BaCu2O4 (I41/a, tetragonal) / PBE / calculated electronic band gap: 0.70 eV
BiO2 (P42/mnm) / r²SCAN / calculated electronic band gap: 0.00 eV; vs lab value: BiO2 (C2/c): optical gap = 2.0 eV (at an unstated temperature)
Cs3(OH)3·2H2O (Pm) / HSE06 / calculated electronic band gap: 5.69 eV
Mn2TeO6 (P-31c, trigonal) / PBE / calculated electronic band gap: 0.72 eV
Ba2YInO5 (Ima2, orthorhombic) / HSE06 / calculated electronic band gap: 3.37 eV
ReMn3C (P4/mmm, tetragonal) / r²SCAN / calculated electronic band gap: 0.00 eV
KNb5O8 (P4/m, tetragonal) / r²SCAN / calculated electronic band gap: 0.00 eV
LaGa2 (P6/mmm, hexagonal) / r²SCAN / calculated electronic band gap: 0.00 eV; vs lab value: band gap = 0 eV (a metal, no gap)
Li2PtBr6 (P-31m, trigonal) / HSE06+D3 / calculated electronic band gap: 2.71 eV
Ba2HfSnO6 (Fm-3m) / HSE06 / calculated electronic band gap: 5.91 eV
NaMnTiF6 (P42nm) / r²SCAN / calculated electronic band gap: 1.07 eV
Co7PdN2 (P4/mmm) / r²SCAN / calculated electronic band gap: 0.00 eV
lutetium oxychloride (R-3m, rhombohedral) / HSE06 / calculated electronic band gap: 6.09 eV
Mg2Al2S5 (P-3m1, trigonal) / HSE06 / calculated electronic band gap: 2.93 eV
ScP5 (P21/m, monoclinic) / HSE06 / calculated electronic band gap: 0.78 eV
K2PoO3 (P63, hexagonal) / HSE06 with spin-orbit coupling / calculated electronic band gap: 4.36 eV